Simulation summary

According to r2SCAN, tetragonal BeHg2Zn2Se5 in I-4m2 (remark: without LO-TO splitting) has a highest zone-center phonon frequency of 472 cm-1. At the rVV10 level, In6S2Se2Te5 in C2/m (remark: without LO-TO splitting) shows a highest zone-center phonon frequency of 248 cm-1. According to PET-OMAD-S (machine-learned potential), orthorhombic MoHfTaC3 in Imm2 (remark: without LO-TO splitting) has a highest zone-center phonon frequency of 673 cm-1. At the PBEsol level, cubic LiScC in F-43m (uniaxial strain ∥ [111]: -1%) (remark: without LO-TO splitting) shows a highest zone-center phonon frequency of 527 cm-1. At the r2SCAN+D3(BJ) level, monoclinic Sn2O3 in C2/m ((001) plane strained biaxially by -1%) (remark: without LO-TO splitting) shows a highest zone-center phonon frequency of 690 cm-1. According to PET-OMat-S (machine-learned potential), orthorhombic Ta2NbN3 in Ima2 (remark: without LO-TO splitting) has a highest zone-center phonon frequency of 669 cm-1. According to HSEsol, D022 VPt3 in I4/mmm (+1.5% uniaxial strain along [110]) (remark: without LO-TO splitting) has a highest zone-center phonon frequency of 213 cm-1. According to PBEsol, BiSbO3 in Pna21 (remark: without LO-TO splitting) has a highest zone-center phonon frequency of 635 cm-1. According to HSE06, orthorhombic V2Co3Ni in Cmmm (under an applied pressure of 10 GPa) (remark: without LO-TO splitting) has a highest zone-center phonon frequency of 345 cm-1. According to PET-OMat-S (machine-learned potential), monoclinic Mo2WRu3Ni6 in C2/m (remark: without LO-TO splitting) has a highest zone-center phonon frequency of 247 cm-1. According to HSE06, rhombohedral La2CoSn in R3m (remark: without LO-TO splitting) has a highest zone-center phonon frequency of 190 cm-1. At the MACE-MPA-0 (machine-learned potential) level, Hf2InN in P63/mmc (remark: without LO-TO splitting) shows a highest zone-center phonon frequency of 368 cm-1. At the MACE-MPA-0 (machine-learned potential) level, PdAuNiSn2 in P3m1 (remark: without LO-TO splitting) shows a highest zone-center phonon frequency of 192 cm-1. At the PBEsol level, BeHgCdTe3 in Imm2 (on the lattice of BeHgZnTe3) (remark: without LO-TO splitting) shows a highest zone-center phonon frequency of 451 cm-1. According to MACE-MPA-0 (machine-learned potential), orthorhombic MgScPt in Cmcm (remark: without LO-TO splitting) has a highest zone-center phonon frequency of 346 cm-1. At the PBEsol level, half-Heusler LiInGe in F-43m (remark: without LO-TO splitting) shows a highest zone-center phonon frequency of 258 cm-1. According to HSE06+D3, rhombohedral CO2 in R-3m (under an applied pressure of 6 GPa) (remark: without LO-TO splitting) has a highest zone-center phonon frequency of 2415 cm-1. In the lab, CO2 (alpha-CO2 (cubic), Pa-3) shows a highest zone-centre phonon of 2344 cm⁻¹ (film, 65 K, infrared transmission spectroscopy). According to r2SCAN, monoclinic HfTi4Mn in C2/m (remark: without LO-TO splitting) has a highest zone-center phonon frequency of 298 cm-1. According to PBEsol, orthorhombic Ga2Al2N3As in Cmm2 (remark: without LO-TO splitting) has a highest zone-center phonon frequency of 572 cm-1. According to PBEsol, Ti2PdAg in Fm-3m (remark: without LO-TO splitting) has a highest zone-center phonon frequency of 206 cm-1. At the r2SCAN level, monoclinic Zn4SbPN6 in Cm (remark: without LO-TO splitting) shows a highest zone-center phonon frequency of 903 cm-1. At the HISS level, L12 VRh3 (uniaxial strain ∥ [001]: -1.2%) (remark: without LO-TO splitting) shows a highest zone-center phonon frequency of 266 cm-1. At the r2SCAN level, monoclinic In2PAs in P2_1/m (remark: without LO-TO splitting) shows a highest zone-center phonon frequency of 362 cm-1. According to r2SCAN, tetragonal Ga2NAs in P-4m2 (same cell size and shape as Ga2NP) (remark: without LO-TO splitting) has a highest zone-center phonon frequency of 565 cm-1.